DFT results

GeSi₃ (P2/m), under biaxial strain of -1.5% in the (010) plane by HSE06 → lattice parameter a 6.295 Å, b-axis lattice constant 3.902 Å, lattice parameter c 6.596 Å, ρ 3.216 g/cm3, average distance from each atom to its closest neighbor 2.340 Å, min. Si–1NN distance 2.309 Å
GeSi₉C₂ (Pmm2), +0.8% [100] uniaxial strain by r2SCAN → lattice parameter a 3.632 Å, b-axis lattice constant 3.600 Å, lattice parameter c 15.25 Å, ρ 2.910 g/cm3, average distance from each atom to its closest neighbor 2.190 Å, min. C–1NN distance 2.015 Å
Cd₂MnS₃ (P6₃mc), under biaxial strain of +1% in the (112̄0) plane by HSE06 (remark: not the ground state) → lattice parameter a 4.144 Å, lattice parameter c 20.21 Å, ρ 4.197 g/cm3, average distance from each atom to its closest neighbor 2.505 Å, min. Cd–1NN distance 2.542 Å, longest Cd bond length in the first coordination shell 2.562 Å
SrCu2Si2 (I4/mmm) by r2SCAN → lattice parameter a 4.177 Å, lattice parameter c 9.885 Å, ρ 5.216 g/cm3, average distance from each atom to its closest neighbor 2.583 Å; vs experiment: a = 4.2 Å
MnNi₃S₄ (P4̄3m) by r2SCAN → lattice parameter a 5.107 Å, ρ 4.479 g/cm3, average distance from each atom to its closest neighbor 2.159 Å
MgHg₅S₂Te₄ (P3m1), P = 6 GPa by r2SCAN → lattice parameter a 4.317 Å, lattice parameter c 21.28 Å, ρ 7.742 g/cm3, average distance from each atom to its closest neighbor 2.591 Å, mean distance between the mercury site and the 4 closest atoms 2.667 Å
TlSbTeO₆ (P312), under biaxial strain of +1% in the (0001) plane by r2SCAN → lattice parameter a 5.313 Å, lattice parameter c 6.215 Å, ρ 6.008 g/cm3, average distance from each atom to its closest neighbor 2.060 Å, min. Te–1NN distance 1.951 Å, longest Te bond length in the first coordination shell 1.951 Å
Ba₂TaSnO₆ (P4/mmm), P = 12 GPa by r2SCAN → lattice parameter a 4.046 Å, lattice parameter c 8.119 Å, ρ 8.373 g/cm3, average distance from each atom to its closest neighbor 2.178 Å, min. O–1NN distance 1.980 Å, longest O bond length in the first coordination shell 2.023 Å